formula, symmetry, system, theory, remark, volume [Å³/atom], experimental value
tetragonal Nd2CuO4, I4/mmm, -, PET-OMat-S (machine-learned potential), -, 14, volume 13.53 Å³/atom (diffraction)
monoclinic C8H10, P21/c, at p = 3 GPa, rVV10, -, 7, "C8H10 (P21/c) at ambient pressure: volume 9.18 Å³/atom (160 K, diffraction)"
triclinic C12H10Cl2ZnN2O4, P-1, -, MACE-MPA-0+D3(BJ) (machine-learned potential), doubtful: it relaxed to a cell whose proportions differ from the given one's by over 8%, 11, -
tetragonal Ni6CoSi7, P4/mmm, -1.5% (100) biaxial strain, HSE, -, 11, -
orthorhombic Ta2W3N5, Amm2, +2% (001) biaxial strain, GGA-PBEsol, -, 11, -
GeSb2Te4, I-4m2, -, GAM, -, 35, -
trigonal Gd2CN2O2, P-3m1, -0.8% (0001) biaxial strain, GGA-PBEsol, -, 14, -
tetragonal Ca2MgPt4Ge3, P-4m2, -, LDA, -, 18, -